First-principles data

| formula | space group | case | observed | functional | remark | result |
|---|---|---|---|---|---|---|
| MgNiO2 | P4/mmm, No. 123 | - | - | r2SCAN+U | - | bulk modulus 189 GPa |
| MgGaAlS4 | I-4 | - | - | DFT-r2SCAN | - | formation energy -1.2 eV/atom |
| Ca4ZrTi3Ge4O20 | P-1, No. 2 | Se_{Ti} center | - | the study of a defect in HSE06 (with r2SCAN's lattice and size correction) | - | defect's donor level by HSE06, below the conduction-band bottom 2.29 eV; defect's deepest level by HSE06, from the nearer band edge 2.29 eV |
| Co7Pt(111) | Fm-3m, No. 225 | - | - | DFT-PBEsol | - | surface energy 2.3 J/m2 |
| Sr4Zr4O11 | Pm, No. 6 | Br_{i} center | - | DFT-r2SCAN | may include the filling of a band, for that concentration alone | binding energy of one added Br atom 0.86 eV |
| Ta2NbB4 | Immm, No. 71 | - | - | DFT-r2SCAN | - | formation energy -0.8 eV/atom |
| Sc2HfSe4(201) | Cmmm, No. 65 | - | - | DFT-r2SCAN | - | surface energy 0.5 J/m2 |
| Ca4Ni3C5 | C2/m, No. 12 | - | - | DFT-r2SCAN | - | bulk modulus 87 GPa |
| magnesium dititanate (MgTi2O5) | C2/c, No. 15 | - | MgTi2O5 (Cmcm): volume = 11.37 Å³/atom (diffraction) | r2SCAN+U | - | volume 11 Å³/atom |
| Cu2GaAlSe2S2 | C2 | - | - | DFT-r2SCAN | - | density 4.63 g/cm³; energy above competing phases 31 meV/atom; cohesive energy 3.89 eV/atom |
| Al2GeO5 | Cmcm, No. 63 | ion: O, by: vacancy, directions: 1 | - | r2SCAN (on a learned potential's structures, which DFT didn't relax again where its forces were small, with any size correction from that potential's own relaxations) | - | migration barrier for O by vacancies along the easiest path 0.457 eV |
| Heusler Ru2VGa(110) | - | - | - | DFT-r2SCAN | - | work function 4.7 eV |